First-principles data

Calculations on ordered InP0.8Sb0.2 (I-4m2) with WC (remark: doubtful: it includes the strain energy of another functional's geometry) yield an enthalpy of formation of -0.15 eV atom⁻¹.

With rVV10, we obtain for SnW2S3Se3 (Cm) (biaxially strained by -1.6% in the (001) plane) (remark: without LO-TO splitting) a top zone-centre optical mode of 352 cm⁻¹.

With r²SCAN, we obtain for Nb2N2SO (P-1) an atomic volume of 12.3 Å3/atom.

With HISS, we obtain for Al7As4Sb3 (R3m) a m_e* of 0.33 m0.

With HSE, we obtain for SrCa2Zn (P4/mmm) an enthalpy of formation of -0.08 eV atom⁻¹.

With PBEsol+DMFT, we obtain for SnV2 (I4/mmm) (P = 9 GPa) a theoretical electronic band gap of 0.00 eV.

Calculations on AlB2N3 (P3m1) (P = 2.5 GPa) with DFT-LDA yield a theoretical electronic band gap of 2.83 eV.

With DFT-LDA, we obtain for IrRuSrSi2 (I-4m2) an electronic DOS in a window of about ±0.2 eV centered on the Fermi energy of 0.436 states/eV per atom.

With HSE, we obtain for ordered Ta0.25Nb0.75 (Cmcm) an atomic volume of 17.9 Å3/atom.

Calculations on 4H-ZnS (-1% [0001] uniaxial strain) with vdW-DF yield a theoretical direct band gap of 2.165 eV. Measurements on unstrained ZnS (4H, P63mc) find a band gap of 3.85 eV.

With N12, we obtain for RuAl2 (I4/mmm) (+0.75% uniaxial strain along [001]) an atomic volume of 13.7 Å3/atom.

Calculations on SnPbTe2 (R3m) with DFT-LDA yield an atomic volume of 32.4 Å3/atom.

With HSE06+D3(BJ), we obtain for GaAlSeS (P3m1) (-3% biaxial strain in the (0001) plane) a theoretical direct band gap of 3.219 eV.

Calculations on ordered Mg0.5Cd0.5S0.5Se0.5 (P4/mmm) with DFT-LDA yield an atomic volume of 19.7 Å3/atom.

Calculations on trigonal Se (P3121) (-0.75% uniaxial strain along [1-100]) with rVV10 (remark: doubtful: it relaxed to a cell whose proportions differ from the given one's by over 8%) yield a frequency of the lowest Γ-point optical mode (negative values denote imaginary frequencies) of 113.9 cm⁻¹.

With PET-MAD-S 1.6 (machine-learned potential), we obtain for SnZnAs2 (R3m) an atomic volume of 25.3 Å3/atom. Measurements on SnZnAs2 (I-42d) find a volume of 25.04 Å³/atom (diffraction).

With HSEsol, we obtain for Al3Pt4Ti (I4/mmm) an atomic volume of 14.5 Å3/atom.

With HSE, we obtain for Ag2InBS4 (I-4) an enthalpy of formation of -0.44 eV atom⁻¹.

With GGA-PBEsol, we obtain for ordered Mg0.4Cd0.6S0.6Te0.4 (R3m) (+0.8% [11-20] uniaxial strain) a strain energy E_s of 0.244 meV atom⁻¹ and a uniaxial stress (+ tensile, − compressive) of 0.353 GPa.

Calculations on ordered K0.5Li0.5BeSb (P-3m1) (at the lattice parameters of KLiBe2As2) with r²SCAN yield a nearest-neighbor distance averaged over all atoms of 2.554 Å and a Sb-site bond length averaged over the 3 nearest neighbours of 2.364 Å.

With r²SCAN, we obtain for Fe6ZnGe (P4/mmm) (+1.6% biaxial strain in the (001) plane, other dimensions held) an electronic DOS in a window of about ±0.2 eV centered on the Fermi energy of 0.475 states/eV per atom, a spin polarization near E_F of -31.62 %, a largest single-site spin moment (m_max) of 2.727 μB, a strain energy E_s of 6.773 meV atom⁻¹ and a mean in-plane normal stress in the tension-positive convention of 5.126 GPa.

With N12, we obtain for Cu3Zr2Si (R-3m) (remark: doubtful: a missing or small moment may come from starting with too little spin, or none) a magnetic moment per atom of 0.02 μB per atom.

Calculations on AuBaGe3 (I4mm) with r²SCAN yield an electronic DOS in a window of about ±0.4 eV centered on the Fermi energy of 0.248 states/eV per atom and a highest Gamma-point phonon wavenumber of the calculated cell of 198.0 cm⁻¹.

Calculations on Al2InNP2 (I-4m2) with GGA-PBEsol yield a hole effective mass (harmonic mean over directions) of 0.185 m0, a G_Hill of 44.00 GPa, an E_VRH of 114.8 GPa, a second-order elastic constant C11 of 177.1 GPa and a second-order elastic constant C12 of 68.96 GPa.

With HSE, we obtain for cubic ZnTe (+4.5% [001]/[110] shear strain) a theoretical electronic band gap of 2.06 eV. When unstrained ZnTe (cubic, F-43m) is measured, the band gap is 2.26 eV (300 K).

With GGA-PBEsol, we obtain for RhNaO2 (R3m) (remark: without LO-TO splitting) a top zone-centre optical mode of 513 cm⁻¹.

With GGA-PBEsol, we obtain for Zr2CuN (R3m) an electronic DOS in a window of about ±0.2 eV centered on the Fermi energy of 0.464 states/eV per atom, an average v_F of 2.975 10⁵ m/s, a G_Hill of 50.96 GPa, an E_VRH of 137.4 GPa, a second-order elastic constant C11 of 267.4 GPa and a second-order elastic constant C12 of 110.2 GPa.

With GGA-PBEsol, we obtain for NiMn3Y2Ge4 (C222) a magnetic moment per atom of 0.51 μB per atom.

With rVV10, we obtain for Sn3SeS5 (R3) (-2.25% [11-20] uniaxial strain) (remark: without LO-TO splitting) a top zone-centre optical mode of 310 cm⁻¹.

With GGA-PBEsol, we obtain for InGaSSe2 (Cc) a frequency of the lowest Γ-point optical mode (negative values denote imaginary frequencies) of 46.62 cm⁻¹.

With HSE, we obtain for ordered Mg0.4Cd0.6Te (I-4m2) a theoretical direct band gap of 2.139 eV. As measured, Mg0.4Cd0.6Te (alloy, F-43m) has a band gap of 2.35 eV (film, 5 K).

Calculations on HgBaS2 (R-3m) with GGA-PBEsol (remark: without LO-TO splitting) yield a top zone-centre optical mode of 370 cm⁻¹.